First-principles data

crystal & space group & system & method & average volume per atom [A^3/atom] & experiment \\
\hline
Y2PdTe & No. 166 & - & PBEsol & 26.0 & - \\
CsRb2Cl3 & No. 164 & - & r2SCAN & 38.3 & - \\
Mo3SSe4Te & No. 8 & -1.2% (100) biaxial strain & LDA & 19.9 & - \\
BaAlSiF & P4/nmm & - & HSE06 & 21.8 & - \\
AgIn2AsS2 & No. 119 & - & LDA & 24.8 & - \\
ZrTa2B & No. 12 & - & PBEsol & 16.5 & - \\
Zr4SeS3 & I4mm & - & PBEsol & 17.9 & - \\
BeAg2GeS4 & No. 121 & - & PET-OMAD-S (machine-learned potential) & 19.2 & - \\
In4Al2N5Sb & No. 156 & - & PBEsol & 16.2 & - \\
S & No. 20 & - & rVV10 & 24.6 & S (Fddd): volume = 26.15 Å³/atom (293 K, diffraction) \\
Nb2Ru & No. 164 & - & MACE-MPA-0 (machine-learned potential) & 16.6 & - \\
Ca4O3S & No. 121 & at p = 12 GPa & r2SCAN & 15.5 & - \\